Simulation summary

compound  symmetry  case  functional  remark  result  observed
ordered Sn0.6Ge0.4S1.4Se0.6  -  sheet  GGA-PBE  doubtful: it includes the strain energy of another functional's geometry  E_mix (reference: Sn5S7Se3 and Ge5S7Se3 sheets of the same type) 20.40 meV per atom  -
rhombohedral TlBiSe2(11-20) slab  R-3m  film thickness 8.6 Å  GGA-PBE  -  specific surface energy 0.24 J m-2  -
cubic SrTiO3  -  H_{i}^0, 40-atom cell, chemical potentials of the pure elements  GGA-PBE  -  formation energy 3.35 eV  -
MgZnSi2O6  I222  -  GGA-PBEsol  -  mh* (harmonic average over directions) 2.573 m₀; ZnSiO3–MgSiO3 mixing energy (Ibam endmembers as reference) -3.662 meV per atom  -
FeB-type TiSi  Pnma  (100) surface, 9.7 Å film  GGA-PBE  -  work function 2.93 eV  -
Fe  -  (111) film, about 12 Å thick, with Mo for the outermost Fe  GGA-PBE  doubtful  total magnetic moment per atom 1.68 Bohr magnetons per atom  -
trigonal ScSbGe2Se5  P3m1  -  PET-MAD-S 1.6 (machine-learned potential)  doubtful: it includes the strain energy of another functional's geometry  E_f -0.66 eV atom⁻¹  -
orthorhombic GeS  Pnma  sheet, 2-layer-thick film  HSE06@PBE  -  calculated min. direct gap 2.119 eV  bulk GeS (Pnma): smallest direct gap 1.7 eV (single crystal, 20 K, photoreflectance)